DFT results

- MnRu3V2 in No. 123, (101) facet, film thickness 11.3 Å: PBEsol (remark: not the ground state) calculated energy band gap 0.0 eV
- Ag2Ni3Pd3Sn4 in No. 10, neutral Ni vacancy (11-fold site), 24 atoms per supercell: r2SCAN+rVV10 density of states within about 0.4 eV of the Fermi energy 0.366 states/eV per atom
- AlAs3BGa in No. 44, neutral As vacancy (next to 2 Al and 2 Ga), 54 atoms per supercell: v2-sregTM calculated largest gap near E_F 0.224 eV, calculated ε(lowest unoccupied) − ε(highest occupied) 0.000 eV
- CaCl6CsSb in No. 149: HSE06 electron effective mass m* 1.26 mₑ
- FeHf2Mn3 in No. 194, (10-10) facet, film thickness 4.2 Å: vdW-DF2 (remark: doubtful: it includes the strain energy of another functional's geometry) surface energy per unit area 2.0 J m-2
- Al2N2Ti3V in No. 156: LDA density of states within about 0.2 eV of the Fermi energy 0.537 states/eV per atom
- Te4Ti in No. 124: rev-vdW-DF2 density of states within about 0.4 eV of the Fermi energy 0.346 states/eV per atom
- CoNiSnZr in No. 216, substitutional Fe on the Co site, 1 out of 8: PBEsol density of states within about 0.4 eV of the Fermi energy 0.873 states/eV per atom, spin polarisation of the electronic states near the Fermi level -3.46 %, M_tot per cell 2.406 μ_B, largest local spin magnetic moment μ_spin 1.539 μ_B
- O3SnTi in No. 2, substitutional Bi on the Sn site, 1 out of 6: r²SCAN M_tot per cell 1 μ_B, largest local spin magnetic moment μ_spin 0.410 μ_B
- TaMoS4 in Pmma: HSE06+D3(BJ) volume per atom 17 A^3/atom
- Al3Cu2Hf2NiSc in No. 38, neutral Al-on-Ni antisite defect, pure-element reservoirs, 36-atom supercell: PBEsol formation energy E_f 1.5 eV
- MoTa3Zn8 in No. 156, substitutional Ga on the Zn site (site 1 of 4), 1 out of 24: SevenNet-l3i5 (machine-learned potential) substitution energy E_sub -0.2 eV
- InNSc2Y in No. 10, substitutional W on the Sc site, 1 out of 12: HSE06 density of states within about 0.4 eV of the Fermi energy 0.390 states/eV per atom
- Mg2LaY2 in Cmcm: PBEsol formation energy -0.1 eV per atom
- InGa2Te4 in I-42m, (101) surface, 10.9 Å film: PBEsol CBM depth below vacuum 4.6 eV
- Al3As4Ga3Sb2 in No. 156, neutral Ga-on-Al antisite defect (site 3 of 3), 48 atoms per supercell: PBEsol calculated ε(lowest unoccupied) − ε(highest occupied) 0.000 eV
- HfNi2Si2 in No. 139, substitutional Bi on the Ni site, 1 out of 10: r2SCAN+rVV10 density of states within about 0.4 eV of the Fermi energy 0.388 states/eV per atom
- Cd3S2Te in P63mc: r2SCAN+rVV10 formation energy -0.7 eV per atom
- Sr2Sn in Pnma, (001) surface, 20.0 Å film: SOGGA calculated E_g (direct) 0.146 eV
- CaN2Sn in No. 122, substitutional P on the N site, 1 out of 16: HSE06 calculated largest gap near E_F 2.177 eV, calculated ε(lowest unoccupied) − ε(highest occupied) 2.177 eV [experiment: undoped CaN2Sn (R-3m): band gap = 2.3 eV (UV-vis diffuse reflectance)]
- Heusler AlNbRu2, substitutional Cu on the Al site, 1 out of 8: LDA density of states within about 0.4 eV of the Fermi energy 0.414 states/eV per atom
- Pb6Se3Sn2Te5 in No. 38, neutral Se-on-Pb antisite defect (next to 5 Se and 1 Te), pure-element reservoirs, 32-atom supercell: optB88-vdW (remark: doubtful: it includes the strain energy of another functional's geometry) formation energy E_f 2.5 eV
- Hf3NbAl8 in Cm, Zn substituting for Al (site 2 of 4), 1 in 24: PBEsol substitution energy E_sub -0.3 eV
- SSe5Zn6 in No. 25, substitutional As on the Se site (site 2 of 3), 1 out of 10: r2SCAN+SOC (remark: doubtful: it includes the strain energy of another functional's geometry) substitution energy E_sub 2.2 eV